Relaxed structures from a DFT study of interstitial Ta in SiC (F-43m)

They can include metastable forms and reference structures, such as a clean host or a free molecule. Learned potentials proposed many of the starting structures, and made any amorphous part.

A periodic cell (C36Si36Ta, charge +3, net moment 2 μB), relaxed in DD-RSH-CAM with forces of up to 0.23 eV/Å left:
73
Lattice="0 -4.3567 8.7134 8.7134 0 4.3567 -4.3567 8.7134 0" pbc="T T T"
C 1.103 1.091 1.083
C -1.092 3.252 1.099
Si 2.178 0.027 2.196
Si 0.014 2.173 2.165
Si -2.165 4.347 2.185
Si 2.161 4.333 2.178
Si 0.038 6.539 2.203
C -1.063 1.048 3.21
C 1.089 -1.071 3.251
C 3.271 1.087 3.268
C 1.085 3.25 3.263
C 3.214 5.412 3.302
C -1.089 5.45 3.258
C 1.105 7.63 3.279
Si 0.002 -0.003 4.348
Si 2.202 2.181 4.331
Si 0.06 4.409 4.304
Si -2.169 6.574 4.319
Si 4.359 0.001 4.353
Si 8.657 0.059 4.407
Si 6.529 2.16 4.379
Si 4.355 4.354 4.361
Si 2.166 6.545 4.376
C 3.282 -1.101 5.434
C 1.142 1.052 5.408
C 5.441 1.078 5.448
C 3.258 3.269 5.43
C -1.035 3.351 5.409
C -3.299 5.515 5.39
C 3.273 7.611 5.444
C 1.095 5.445 5.455
C 5.42 5.42 5.493
Si -0.01 -2.168 6.54
Si 4.388 -2.156 6.52
Si 2.205 -0.033 6.525
Si 6.524 -0.025 6.507
Ta -2.18 2.236 6.54
Si 4.326 2.165 6.497
Si 2.207 4.374 6.522
Si -2.163 4.695 6.516
Si 0.281 2.122 6.579
Si 4.347 6.546 6.558
C 1.103 -1.105 7.615
C 5.459 -1.092 7.612
C 3.257 1.082 7.61
C 1.137 3.299 7.645
C 5.401 3.282 7.575
C 3.27 5.446 7.618
C -1.013 1.02 7.687
C -3.32 3.359 7.653
C -1.042 5.515 7.661
Si 6.462 2.099 8.43
Si 2.181 -2.162 8.735
Si 6.526 -2.201 8.693
Si 4.305 -0.061 8.662
Si 2.18 2.163 8.709
Si 0.016 4.372 8.72
Si 4.348 4.369 8.701
Si 0.053 -0.061 8.759
Si -2.097 2.114 8.999
C 5.374 1.014 9.746
C 5.441 -3.256 9.801
C 3.256 -1.092 9.816
C 7.633 -1.117 9.773
C 1.099 1.086 9.81
C 3.218 3.304 9.776
C -1.044 3.304 9.855
Si 4.072 2.13 10.845
Si 4.335 -2.199 10.886
Si 6.52 -0.228 10.888
Si 2.152 4.384 10.899
C 7.616 -3.255 11.974
C 5.418 -1.13 12.007

A periodic cell (C36Si36Ta, charge +1), relaxed in DD-RSH-CAM with forces of up to 0.10 eV/Å left:
73
Lattice="0 -4.3567 8.7134 8.7134 0 4.3567 -4.3567 8.7134 0" pbc="T T T"
C 1.098 1.088 1.086
C -1.086 3.237 1.114
Si 2.183 0.018 2.178
Si 0.008 2.163 2.182
Si -2.164 4.34 2.193
Si 2.17 4.332 2.186
Si 0.043 6.531 2.199
C 1.088 -1.064 3.241
C -1.076 1.051 3.222
C 3.272 1.084 3.262
C 1.085 3.247 3.266
C -1.084 5.449 3.261
C 3.217 5.418 3.301
C 1.108 7.63 3.279
Si -0.007 0.005 4.349
Si 2.196 2.176 4.337
Si 0.057 4.402 4.318
Si -2.174 6.578 4.31
Si 4.361 0.003 4.351
Si 8.653 0.067 4.391
Si 6.526 2.175 4.374
Si 4.363 4.366 4.356
Si 2.176 6.547 4.373
C 3.281 -1.1 5.431
C 1.137 1.049 5.409
C 5.44 1.082 5.446
C 3.26 3.268 5.428
C -1.022 3.407 5.443
C -3.318 5.55 5.37
C 3.273 7.617 5.44
C 1.102 5.449 5.451
C 5.434 5.414 5.492
Si -0.021 -2.152 6.537
Si 4.388 -2.16 6.519
Si 2.198 -0.034 6.529
Si 6.524 -0.018 6.513
Si 4.326 2.165 6.507
Si 2.199 4.367 6.523
Si -2.178 4.737 6.504
Si 4.357 6.545 6.542
Si 0.253 2.069 6.629
Ta -2.186 2.309 6.56
C 1.116 -1.122 7.622
C 5.455 -1.093 7.605
C 3.254 1.073 7.61
C 1.139 3.286 7.647
C 5.396 3.277 7.586
C -3.373 3.44 7.582
C 3.267 5.45 7.61
C -0.982 0.945 7.685
C -1.037 5.526 7.665
Si 6.403 2.053 8.477
Si 2.184 -2.174 8.738
Si 6.527 -2.191 8.693
Si 4.315 -0.059 8.678
Si 2.177 2.155 8.71
Si 0.015 4.368 8.71
Si 4.345 4.374 8.701
Si 0.053 -0.073 8.759
Si -1.997 2.019 8.972
C 5.443 -3.256 9.797
C 3.249 -1.1 9.818
C 7.62 -1.099 9.774
C 5.36 0.974 9.757
C 1.11 1.072 9.82
C -1.028 3.292 9.85
C 3.21 3.301 9.767
Si 4.095 2.108 10.813
Si 4.343 -2.192 10.886
Si 6.524 -0.161 10.897
Si 2.157 4.385 10.893
C 7.603 -3.24 11.972
C 5.421 -1.116 12.003

A periodic cell (C36Si36Ta, charge -1, net moment 2 μB), relaxed in DD-RSH-CAM with forces of up to 0.32 eV/Å left:
73
Lattice="0 -4.3567 8.7134 8.7134 0 4.3567 -4.3567 8.7134 0" pbc="T T T"
C 1.104 1.076 1.078
C -1.07 3.222 1.117
Si 2.194 0.003 2.168
Si 0.026 2.15 2.183
Si -2.148 4.323 2.206
Si 2.192 4.324 2.179
Si 0.066 6.522 2.206
C 1.103 -1.076 3.234
C -1.063 1.047 3.233
C 3.281 1.073 3.255
C 1.11 3.238 3.255
C -1.064 5.446 3.256
C 3.222 5.415 3.287
C 1.129 7.628 3.281
Si 0.005 -0.009 4.34
Si 4.374 -0.003 4.347
Si 2.21 2.17 4.333
Si 0.045 4.362 4.322
Si 4.38 4.373 4.338
Si -2.16 6.564 4.305
Si 8.645 0.075 4.357
Si 6.526 2.18 4.37
Si 2.191 6.538 4.367
C 3.289 -1.105 5.424
C 1.137 1.046 5.405
C 5.451 1.077 5.448
C -1.032 3.314 5.351
C 3.282 3.263 5.424
C 1.108 5.44 5.435
C -3.302 5.536 5.363
C 3.287 7.617 5.439
C 5.455 5.386 5.502
Si -0.008 -2.16 6.532
Si 2.198 -0.038 6.525
Si 6.537 -0.02 6.526
Si 4.348 2.161 6.52
Si 2.208 4.361 6.512
Si -2.17 4.637 6.464
Si 0.03 6.533 6.511
Si 4.376 6.537 6.529
Si 0.193 2.125 6.551
Ta -2.239 2.252 6.672
C -3.541 3.475 7.476
C 1.134 -1.142 7.621
C 5.454 -1.106 7.598
C 3.258 1.066 7.596
C 1.132 3.275 7.611
C 5.423 3.262 7.608
C 3.279 5.447 7.595
C -1.048 5.48 7.631
C -0.92 0.909 7.671
Si 6.503 2.122 8.55
Si 2.198 -2.201 8.718
Si 6.532 -2.198 8.68
Si 4.336 -0.041 8.678
Si 2.168 2.148 8.679
Si 0.007 4.34 8.683
Si 4.35 4.363 8.692
Si 0.076 -0.084 8.758
Si -1.913 1.949 9
C 5.378 0.999 9.716
C 3.185 3.298 9.725
C 5.439 -3.267 9.774
C 3.264 -1.115 9.799
C 7.632 -1.114 9.762
C 1.132 1.064 9.818
C -0.999 3.282 9.868
Si 4.35 -2.201 10.873
Si 6.521 -0.173 10.89
Si 4.096 2.196 10.857
Si 2.163 4.384 10.879
C 7.583 -3.215 11.963
C 5.417 -1.133 11.996

A periodic cell (C36Si36Ta, charge -1), relaxed in DD-RSH-CAM with forces of up to 0.26 eV/Å left:
73
Lattice="0 -4.3567 8.7134 8.7134 0 4.3567 -4.3567 8.7134 0" pbc="T T T"
C 1.107 1.069 1.066
C -1.072 3.219 1.117
Si 2.196 -0.002 2.166
Si 0.022 2.146 2.184
Si -2.149 4.316 2.216
Si 2.185 4.312 2.177
Si 0.069 6.522 2.213
C 1.103 -1.078 3.234
C -1.062 1.051 3.242
C 1.109 3.233 3.248
C 3.278 1.074 3.255
C -1.062 5.447 3.261
C 3.214 5.403 3.281
C 1.127 7.632 3.283
Si 0.005 -0.009 4.341
Si 4.373 0.001 4.348
Si 2.205 2.17 4.335
Si 0.046 4.355 4.32
Si 4.376 4.371 4.337
Si -2.157 6.569 4.307
Si 8.631 0.081 4.36
Si 6.52 2.185 4.368
Si 2.192 6.541 4.362
C -1.029 3.295 5.333
C 3.287 -1.094 5.425
C 1.127 1.054 5.413
C 3.282 3.261 5.426
C 1.114 5.443 5.428
C -3.293 5.532 5.369
C 3.287 7.619 5.436
C 5.451 1.082 5.454
C 5.453 5.376 5.51
Si -2.104 4.63 6.413
Si -0.006 -2.162 6.535
Si 2.19 -0.032 6.53
Si 6.539 -0.014 6.533
Si 0.161 2.165 6.532
Si 4.349 2.164 6.532
Si 2.209 4.361 6.511
Si 0.036 6.543 6.502
Si 4.377 6.536 6.53
Ta -2.283 2.273 6.742
C -3.534 3.484 7.478
C 1.132 -1.142 7.622
C 5.46 -1.105 7.597
C 3.256 1.067 7.606
C 1.129 3.282 7.604
C 5.423 3.261 7.623
C 3.279 5.446 7.598
C -1.033 5.491 7.616
C -0.923 0.903 7.663
Si 6.529 2.149 8.578
Si 2.204 -2.202 8.706
Si 6.534 -2.196 8.681
Si 4.349 -0.042 8.668
Si 2.154 2.151 8.676
Si 0.001 4.338 8.675
Si 4.35 4.362 8.701
Si 0.071 -0.085 8.753
Si -1.898 1.933 9.027
C 5.396 1.011 9.697
C 3.172 3.296 9.734
C 5.437 -3.266 9.773
C 3.265 -1.115 9.792
C 7.632 -1.116 9.763
C 1.127 1.061 9.82
C -0.993 3.279 9.873
Si 4.082 2.124 10.794
Si 4.347 -2.201 10.872
Si 6.539 -0.171 10.909
Si 2.155 4.386 10.88
C 7.576 -3.215 11.966
C 5.41 -1.132 11.992

A periodic cell (C36Si36Ta, net moment 3 μB), relaxed in DD-RSH-CAM with forces of up to 0.16 eV/Å left:
73
Lattice="0 -4.3567 8.7134 8.7134 0 4.3567 -4.3567 8.7134 0" pbc="T T T"
C 1.1 1.089 1.086
C -1.078 3.232 1.119
Si 2.186 0.013 2.174
Si 0.02 2.162 2.184
Si -2.156 4.328 2.211
Si 2.185 4.336 2.184
Si 0.056 6.533 2.208
C 1.097 -1.069 3.24
C -1.068 1.056 3.239
C 3.273 1.082 3.263
C 1.101 3.251 3.262
C 3.22 5.427 3.299
C -1.072 5.452 3.263
C 1.118 7.636 3.287
Si 0.002 -0.005 4.346
Si 2.203 2.178 4.34
Si 0.04 4.375 4.329
Si -2.167 6.572 4.313
Si 4.364 0.004 4.356
Si 8.632 0.088 4.373
Si 6.518 2.185 4.381
Si 4.367 4.374 4.353
Si 2.181 6.55 4.379
C 3.281 -1.097 5.431
C 1.128 1.054 5.414
C -1.041 3.311 5.359
C 3.271 3.269 5.432
C 1.098 5.45 5.446
C -3.302 5.534 5.372
C 3.277 7.627 5.449
C 5.442 1.084 5.456
C 5.438 5.387 5.516
Si -0.011 -2.159 6.537
Si 2.192 -0.032 6.528
Si 6.53 -0.012 6.529
Si 0.179 2.153 6.532
Si 4.339 2.17 6.523
Si 2.2 4.369 6.518
Si -2.177 4.631 6.477
Si 0.022 6.546 6.519
Si 4.364 6.547 6.537
Ta -2.256 2.25 6.696
C -3.538 3.493 7.498
C 1.122 -1.131 7.626
C 5.448 -1.094 7.611
C 3.252 1.077 7.603
C 1.118 3.283 7.612
C 5.417 3.263 7.617
C -1.056 5.486 7.636
C 3.27 5.455 7.603
C -0.925 0.943 7.689
Si 6.53 2.156 8.556
Si 2.192 -2.187 8.726
Si 6.526 -2.191 8.688
Si 4.325 -0.03 8.685
Si 2.163 2.164 8.685
Si -0.002 4.348 8.693
Si 4.343 4.371 8.697
Si 0.07 -0.073 8.77
Si -1.922 1.943 9.036
C 5.375 1.016 9.741
C 3.174 3.316 9.731
C 5.429 -3.256 9.782
C 3.258 -1.1 9.806
C 7.633 -1.113 9.768
C 1.129 1.078 9.82
C -1.013 3.293 9.871
Si 4.339 -2.192 10.88
Si 6.517 -0.187 10.884
Si 4.069 2.219 10.865
Si 2.149 4.396 10.886
C 7.574 -3.208 11.97
C 5.412 -1.124 12.005

A periodic cell (C36Si36Ta, net moment 1 μB), relaxed in DD-RSH-CAM with forces of up to 0.19 eV/Å left:
73
Lattice="0 -4.3567 8.7134 8.7134 0 4.3567 -4.3567 8.7134 0" pbc="T T T"
C 1.098 1.079 1.074
C -1.081 3.231 1.121
Si 2.186 0.008 2.168
Si 0.014 2.156 2.186
Si -2.158 4.324 2.222
Si 2.176 4.325 2.182
Si 0.057 6.531 2.214
C 1.095 -1.068 3.238
C -1.07 1.061 3.248
C 3.271 1.079 3.26
C 1.102 3.242 3.257
C 3.206 5.418 3.291
C -1.074 5.453 3.267
C 1.116 7.638 3.29
Si -0.001 -0.002 4.348
Si 2.203 2.176 4.338
Si 0.041 4.369 4.326
Si 4.365 4.377 4.35
Si -2.166 6.581 4.311
Si 4.365 0.007 4.358
Si 8.624 0.092 4.371
Si 6.513 2.19 4.378
Si 2.179 6.548 4.373
C 3.281 -1.091 5.436
C 1.131 1.054 5.413
C -1.028 3.319 5.377
C 3.273 3.267 5.435
C 1.102 5.447 5.438
C -3.311 5.552 5.366
C 3.279 7.627 5.44
C 5.442 1.09 5.458
C 5.438 5.38 5.521
Si -2.14 4.67 6.424
Si -0.019 -2.151 6.538
Si 2.191 -0.028 6.537
Si 6.531 -0.006 6.533
Si 0.19 2.151 6.537
Si 4.342 2.172 6.534
Si 2.2 4.369 6.516
Si 0.03 6.547 6.513
Si 4.366 6.545 6.535
Ta -2.267 2.295 6.743
C -3.523 3.505 7.479
C 1.122 -1.131 7.628
C 5.453 -1.093 7.607
C 3.252 1.078 7.616
C 1.122 3.285 7.619
C 5.418 3.267 7.633
C -1.048 5.495 7.631
C 3.269 5.454 7.605
C -0.937 0.922 7.664
Si 6.5 2.133 8.582
Si 2.194 -2.191 8.721
Si 6.526 -2.19 8.69
Si 4.338 -0.034 8.681
Si 2.154 2.159 8.691
Si 0.003 4.353 8.693
Si 4.341 4.373 8.706
Si 0.064 -0.075 8.765
Si -1.916 1.931 9.042
C 5.393 1.026 9.724
C 3.174 3.305 9.747
C 5.43 -3.257 9.782
C 3.258 -1.103 9.802
C 7.621 -1.103 9.771
C 1.117 1.072 9.824
C -1.004 3.286 9.87
Si 4.081 2.14 10.816
Si 4.339 -2.193 10.88
Si 6.521 -0.161 10.905
Si 2.146 4.394 10.887
C 7.57 -3.208 11.971
C 5.406 -1.119 12

A periodic cell (C36Si36Ta, charge +2, net moment 1 μB), relaxed in DD-RSH-CAM with forces of up to 0.33 eV/Å left:
73
Lattice="0 -4.3567 8.7134 8.7134 0 4.3567 -4.3567 8.7134 0" pbc="T T T"
C 1.105 1.091 1.083
C -1.089 3.252 1.104
Si 2.178 0.025 2.199
Si 0.015 2.173 2.171
Si -2.164 4.346 2.195
Si 2.163 4.329 2.175
Si 0.041 6.542 2.207
C -1.065 1.054 3.223
C 1.088 -1.072 3.255
C 3.27 1.087 3.27
C 1.094 3.248 3.257
C 3.211 5.409 3.299
C -1.083 5.458 3.258
C 1.107 7.635 3.281
Si 2.2 2.182 4.336
Si 0.054 4.393 4.302
Si -2.166 6.575 4.322
Si -0.001 -0.002 4.353
Si 4.361 0.004 4.356
Si 8.655 0.059 4.409
Si 6.528 2.164 4.382
Si 4.353 4.355 4.362
Si 2.169 6.547 4.375
C 3.281 -1.095 5.435
C 1.133 1.058 5.415
C -1.016 3.317 5.361
C 3.259 3.27 5.436
C 1.097 5.448 5.445
C -3.291 5.51 5.394
C 3.273 7.614 5.447
C 5.443 1.079 5.455
C 5.42 5.418 5.501
Si -0.004 -2.169 6.54
Si 4.389 -2.156 6.513
Si 2.195 -0.027 6.525
Si 6.527 -0.019 6.521
Si 0.242 2.187 6.528
Si 4.331 2.169 6.51
Si 2.204 4.377 6.524
Si -2.126 4.661 6.48
Ta -2.211 2.214 6.575
Si 4.346 6.547 6.562
C 1.103 -1.107 7.616
C 5.459 -1.098 7.61
C 3.252 1.083 7.609
C 1.13 3.304 7.64
C 5.404 3.282 7.586
C 3.27 5.447 7.623
C -1.042 5.511 7.649
C -1.011 1.004 7.689
C -3.341 3.349 7.661
Si 6.515 2.16 8.475
Si 2.183 -2.166 8.726
Si 6.525 -2.198 8.694
Si 4.318 -0.053 8.655
Si 2.169 2.165 8.701
Si 0.008 4.367 8.712
Si 4.351 4.363 8.707
Si 0.051 -0.058 8.754
Si -2.088 2.109 9.01
C 5.377 1.006 9.724
C 5.435 -3.256 9.799
C 3.258 -1.092 9.805
C 7.636 -1.124 9.773
C 1.099 1.087 9.811
C 3.207 3.304 9.771
C -1.041 3.306 9.864
Si 4.071 2.122 10.833
Si 4.331 -2.196 10.885
Si 6.512 -0.238 10.892
Si 2.15 4.385 10.895
C 7.614 -3.254 11.975
C 5.406 -1.139 12.014

A periodic cell (C36Si36Ta, charge +1), relaxed in HSE06 with forces of up to 0.16 eV/Å left:
73
Lattice="0 -4.3567 8.7134 8.7134 0 4.3567 -4.3567 8.7134 0" pbc="T T T"
C 1.097 1.088 1.085
C -1.086 3.238 1.114
Si 2.184 0.017 2.176
Si 0.008 2.163 2.182
Si -2.164 4.339 2.194
Si 2.169 4.331 2.187
Si 0.044 6.53 2.198
C 1.089 -1.063 3.239
C -1.077 1.052 3.225
C 3.272 1.083 3.261
C 1.084 3.246 3.266
C -1.083 5.449 3.26
C 3.219 5.419 3.3
C 1.109 7.63 3.28
Si -0.007 0.004 4.349
Si 2.195 2.174 4.336
Si 0.055 4.4 4.321
Si -2.175 6.578 4.307
Si 4.361 0.002 4.351
Si 8.653 0.067 4.388
Si 6.525 2.175 4.376
Si 4.363 4.365 4.357
Si 2.177 6.546 4.373
C 3.281 -1.101 5.431
C 1.136 1.049 5.411
C 5.439 1.081 5.447
C 3.259 3.268 5.427
C -3.317 5.551 5.368
C 3.274 7.618 5.439
C -1.022 3.408 5.453
C 1.102 5.45 5.451
C 5.437 5.415 5.49
Si -0.022 -2.152 6.536
Si 4.388 -2.16 6.521
Si 2.198 -0.036 6.529
Si 6.526 -0.018 6.513
Si 4.325 2.165 6.508
Si 2.2 4.366 6.524
Si -2.18 4.739 6.504
Si 4.359 6.544 6.54
Si 0.248 2.07 6.627
Ta -2.186 2.308 6.565
C 1.116 -1.124 7.622
C 5.456 -1.092 7.606
C 3.253 1.072 7.61
C 1.139 3.285 7.645
C 5.397 3.275 7.587
C -3.378 3.446 7.569
C 3.268 5.451 7.609
C -0.978 0.944 7.685
C -1.037 5.525 7.666
Si 6.401 2.051 8.483
Si 2.185 -2.173 8.739
Si 6.528 -2.191 8.693
Si 4.316 -0.057 8.679
Si 2.177 2.156 8.709
Si 0.016 4.366 8.71
Si 4.345 4.374 8.701
Si 0.054 -0.073 8.758
Si -1.993 2.016 8.964
C 5.442 -3.255 9.797
C 3.25 -1.099 9.819
C 7.619 -1.098 9.774
C 5.36 0.977 9.758
C 1.112 1.072 9.82
C -1.029 3.289 9.848
C 3.21 3.3 9.768
Si 4.099 2.112 10.816
Si 4.343 -2.191 10.887
Si 6.524 -0.157 10.899
Si 2.156 4.385 10.892
C 7.6 -3.238 11.972
C 5.422 -1.116 12.003

A periodic cell (C36Si36Ta, charge +2, net moment 1 μB), relaxed in HSE06 with forces of up to 0.22 eV/Å left:
73
Lattice="0 -4.3567 8.7134 8.7134 0 4.3567 -4.3567 8.7134 0" pbc="T T T"
C 1.105 1.08 1.076
C -1.081 3.267 1.087
Si 2.168 0.01 2.197
Si 0.036 2.181 2.158
Si 2.159 4.334 2.182
Si -2.157 4.389 2.155
Si 0.022 6.557 2.187
C -1.036 1.073 3.22
C -1.076 5.483 3.245
C 1.081 -1.082 3.268
C 3.259 1.069 3.278
C 1.106 3.262 3.262
C 3.175 5.416 3.342
C 1.095 7.638 3.279
Si -1.95 2.427 4.049
Si 2.204 2.185 4.34
Si 0.08 4.441 4.303
Si -2.164 6.566 4.332
Si -0.002 -0.002 4.362
Si 4.357 -0.002 4.37
Si 8.678 0.043 4.385
Si 6.527 2.134 4.414
Si 4.336 4.346 4.379
Si 2.153 6.569 4.406
C 3.278 -1.096 5.449
C 1.136 1.069 5.42
C -0.929 3.403 5.38
C -3.272 5.48 5.41
C 5.442 1.063 5.485
C 3.259 3.261 5.459
C 1.112 5.485 5.47
C 5.421 5.451 5.454
C 3.276 7.635 5.454
Ta -2.229 2.076 6.392
Si 0.01 -2.189 6.54
Si 4.378 -2.159 6.534
Si 2.199 -0.018 6.532
Si 0.238 2.242 6.48
Si 4.352 2.172 6.537
Si 2.202 4.381 6.534
Si -2.15 4.557 6.502
Si 6.533 -0.009 6.555
Si 4.342 6.548 6.558
C 1.102 -1.105 7.615
C 5.452 -1.094 7.644
C -1.023 1.015 7.62
C 3.267 1.086 7.635
C -3.311 3.325 7.627
C 5.427 3.328 7.556
C 3.273 5.442 7.631
C -1.064 5.476 7.642
C 1.124 3.299 7.652
Si 2.171 -2.189 8.723
Si 6.526 -2.208 8.701
Si 4.284 -0.082 8.695
Si 0.053 -0.036 8.734
Si 2.175 2.172 8.715
Si 0 4.365 8.717
Si 4.365 4.353 8.712
Si -2.208 2.224 8.892
C 5.428 -3.261 9.805
C 3.228 -1.125 9.818
C 7.632 -1.143 9.782
C 1.093 1.094 9.808
C -1.069 3.295 9.83
C 3.219 3.293 9.793
C 5.23 0.867 9.956
Si 4.313 -2.22 10.9
Si 2.146 4.385 10.903
Si 6.516 -0.346 10.978
Si 4.055 2.174 10.952
C 7.613 -3.258 11.982
C 5.379 -1.203 12.072

A periodic cell (C36Si36Ta, charge +2, net moment 1 μB), relaxed in DD-RSH-CAM with forces of up to 0.32 eV/Å left:
73
Lattice="0 -4.3567 8.7134 8.7134 0 4.3567 -4.3567 8.7134 0" pbc="T T T"
C 1.105 1.081 1.078
C -1.082 3.266 1.088
Si 2.168 0.011 2.199
Si 0.035 2.181 2.16
Si 2.16 4.335 2.183
Si -2.158 4.387 2.158
Si 0.023 6.556 2.188
C -1.038 1.069 3.22
C -1.078 5.481 3.246
C 1.082 -1.082 3.268
C 3.26 1.07 3.278
C 1.105 3.262 3.263
C 3.178 5.416 3.341
C 1.096 7.637 3.279
Si -1.956 2.42 4.044
Si 2.204 2.186 4.34
Si 0.078 4.438 4.304
Si -2.165 6.566 4.332
Si -0.002 -0.003 4.362
Si 4.358 -0.002 4.37
Si 8.676 0.044 4.387
Si 6.526 2.135 4.412
Si 4.337 4.347 4.378
Si 2.153 6.568 4.404
C 3.277 -1.096 5.449
C 1.137 1.068 5.419
C -0.937 3.398 5.377
C -3.272 5.479 5.409
C 5.442 1.064 5.485
C 3.259 3.261 5.458
C 5.419 5.449 5.458
C 1.111 5.483 5.47
C 3.276 7.633 5.453
Ta -2.224 2.081 6.405
Si 0.011 -2.19 6.541
Si 4.378 -2.159 6.533
Si 2.198 -0.019 6.531
Si 0.24 2.24 6.482
Si 4.35 2.172 6.535
Si 2.202 4.381 6.534
Si -2.151 4.561 6.505
Si 6.532 -0.011 6.553
Si 4.341 6.549 6.559
C 1.102 -1.106 7.615
C 5.451 -1.094 7.644
C -1.019 1.014 7.623
C 3.266 1.086 7.634
C -3.314 3.329 7.629
C 5.423 3.325 7.558
C 3.273 5.441 7.631
C -1.062 5.477 7.644
C 1.124 3.3 7.651
Si 2.172 -2.188 8.724
Si 6.527 -2.208 8.7
Si 4.284 -0.081 8.692
Si 0.053 -0.038 8.735
Si 2.174 2.172 8.715
Si 0 4.364 8.717
Si 4.364 4.353 8.712
Si -2.209 2.226 8.901
C 5.428 -3.26 9.805
C 3.23 -1.122 9.818
C 7.635 -1.146 9.78
C 1.092 1.093 9.809
C -1.067 3.297 9.833
C 3.218 3.294 9.792
C 5.243 0.881 9.937
Si 4.313 -2.218 10.899
Si 2.145 4.385 10.902
Si 6.521 -0.349 10.976
Si 4.055 2.18 10.952
C 7.612 -3.258 11.981
C 5.379 -1.201 12.07

A periodic cell (C36Si36Ta, charge +4, atomic moments summing to 0.4 μB), relaxed in r2SCAN with forces of up to 0.17 eV/Å left:
73
Lattice="0 -4.3567 8.7134 8.7134 0 4.3567 -4.3567 8.7134 0" pbc="T T T"
C 1.087 1.073 1.086
C -1.09 3.268 1.081
Si 0.066 2.236 2.124
Si -2.166 4.391 2.145
Si 2.208 0.004 2.153
Si 2.161 4.369 2.207
Si 0.003 6.533 2.181
C 1.145 -1.127 3.231
C -1.034 1.156 3.228
C 3.262 1.087 3.258
C 1.094 3.264 3.281
C -1.077 5.433 3.262
C 3.273 5.433 3.273
C 1.087 7.613 3.274
Si 0.284 0 4.329
Si 4.334 -0.013 4.324
Si 2.211 2.196 4.345
Si -2.148 2.495 4.328
Si 0.03 4.378 4.346
Si -2.15 6.504 4.348
Si 2.167 6.51 4.333
Si 6.551 2.168 4.359
Si 4.34 4.364 4.385
C 3.259 -1.087 5.436
C 5.419 1.097 5.408
C 3.273 3.259 5.443
C -3.259 5.438 5.438
C 1.104 5.444 5.447
C 5.448 5.457 5.431
C 3.298 7.584 5.391
C 1.128 1.119 5.46
C -1.047 3.326 5.48
Si 6.535 -0.029 6.258
Si 2.175 -0.011 6.532
Si 0.013 2.195 6.548
Si 4.351 2.185 6.526
Si 2.175 4.322 6.511
Si -0.066 6.475 6.477
Si 4.37 6.527 6.524
Si 0.061 -2.231 6.592
Si -2.176 4.371 6.557
C 1.097 -1.085 7.635
C 5.364 -1.142 7.592
C 3.218 1.128 7.6
C -3.253 3.27 7.617
C 1.087 3.275 7.623
C 5.423 3.32 7.575
C -1.099 5.446 7.638
C 3.291 5.401 7.587
C -1.048 1.13 7.682
Si 6.522 -2.459 8.689
Si 2.161 -2.201 8.716
Si 0.033 0.008 8.743
Si 4.048 -0.033 8.69
Ta 6.524 0.015 8.731
Si -2.179 2.21 8.738
Si 2.15 2.205 8.726
Si -0.023 4.329 8.706
Si -4.335 4.354 8.694
Si 4.357 4.355 8.72
C 5.422 -3.316 9.829
C 3.212 -1.125 9.847
C 1.103 1.094 9.817
C -1.083 3.266 9.808
C 3.264 3.276 9.796
C 7.68 -1.123 9.879
C 5.394 1.153 9.861
Si 4.351 -2.191 10.904
Si 4.296 2.235 10.949
Si 2.176 4.33 10.917
Si 6.567 -0.022 11.209
C 7.624 -3.279 11.983
C 5.412 -1.122 12.034

A periodic cell (C36Si36Ta, charge +2, atomic moments summing to 0.4 μB), relaxed in r2SCAN with forces of up to 0.29 eV/Å left:
73
Lattice="0 -4.3567 8.7134 8.7134 0 4.3567 -4.3567 8.7134 0" pbc="T T T"
C 1.09 1.067 1.089
C -1.08 3.265 1.089
Si 0.052 2.209 2.148
Si -2.17 4.404 2.126
Si 2.208 -0.006 2.155
Si 2.167 4.372 2.201
Si 0.004 6.54 2.176
C 1.139 -1.133 3.224
C 3.267 1.088 3.255
C -1.031 1.16 3.266
C 1.093 3.269 3.276
C -1.076 5.439 3.254
C 3.273 5.444 3.261
C 1.083 7.62 3.274
Si 4.339 -0.009 4.34
Si 2.2 2.19 4.339
Si -2.19 2.518 4.287
Si 0.023 4.374 4.342
Si 2.17 6.524 4.339
Si 0.241 -0.063 4.37
Si 6.555 2.151 4.379
Si 4.361 4.367 4.353
Si -2.156 6.499 4.353
C 3.259 -1.098 5.438
C 1.123 1.103 5.445
C 5.42 1.09 5.439
C 3.267 3.275 5.422
C -3.234 5.407 5.446
C 1.096 5.449 5.435
C 5.45 5.467 5.41
C 3.283 7.596 5.415
C -1.057 3.315 5.463
Si 6.49 -0.058 6.352
Si 2.163 -0.018 6.519
Si 0.009 2.182 6.526
Si 4.338 2.201 6.515
Si 2.17 4.341 6.508
Si -0.043 6.487 6.504
Si 4.362 6.529 6.516
Si 0.075 -2.258 6.597
Si -2.167 4.352 6.553
C 5.398 3.371 7.536
C 1.12 -1.102 7.643
C 5.384 -1.148 7.595
C 3.18 1.138 7.566
C -3.255 3.262 7.613
C 1.076 3.282 7.605
C -1.101 5.439 7.637
C 3.269 5.429 7.588
C -1.019 1.11 7.674
Si 6.531 -2.373 8.719
Si 2.172 -2.202 8.722
Si 0.05 -0.004 8.74
Si 4.047 0.004 8.668
Si -2.17 2.19 8.703
Si 2.138 2.219 8.711
Si -4.34 4.338 8.71
Si -0.015 4.34 8.705
Si 4.339 4.38 8.716
Ta 6.48 0.09 8.853
C 5.24 1.314 9.675
C 5.42 -3.298 9.825
C 3.216 -1.108 9.837
C 1.108 1.099 9.819
C -1.083 3.26 9.791
C 3.227 3.311 9.789
C 7.784 -1.226 9.856
Si 4.362 -2.17 10.894
Si 4.279 2.26 10.917
Si 2.164 4.352 10.915
Si 6.776 -0.235 11.211
C 7.631 -3.303 12.003
C 5.433 -1.147 12.042
